r2SCAN meta-GGA run on InAlN2 in P-4m2 finished: mean atomic volume = 12.8 Å³ per atom
SevenNet-l3i5 (machine-learned potential) run on Pd₃Cu₃Si₂ in No. 47 finished: bulk modulus = 156 GPa
GGA-PBE run on GaAl₂P₃ in No. 21 finished: calculated E_gap = 1.61 eV
rSCAN run on PtO₂, 2D sheet, biaxial strain ε∥ = +1.6% finished: CBM depth below vacuum = 5.51 eV
MACE-MPA-0 (machine-learned potential) run on RuIr in No. 123, +2.25% biaxial (001) strain at constant perpendicular cell length (remark: without LO-TO splitting) finished: top zone-centre optical mode = 115 cm⁻¹
MACE-MPA-0 (machine-learned potential) run on SnC3O8 in C2 finished: lowest zone-centre optic mode frequency (negative when imaginary) = 116.9 cm⁻¹
PBE+D3(BJ) run on W₂MoReS₈ in No. 156, -1.2% uniaxial strain parallel to [112̄0] finished: lattice parameter a = 3.142 Å, lattice parameter c = 24.12 Å, theoretical density = 7.350 g/cm3, average distance from each atom to its closest neighbor = 2.398 Å, shortest W–neighbor distance in the first coordination shell = 2.401 Å, longest W bond length in the first coordination shell = 2.410 Å
GGA-PBE run on LiInF4 in R-3m, at 2.5 GPa finished: mean atomic volume = 11.7 Å³ per atom [experimental value: LiInF4 (Pbcn) at ambient pressure: volume 11.54 Å³/atom (diffraction)]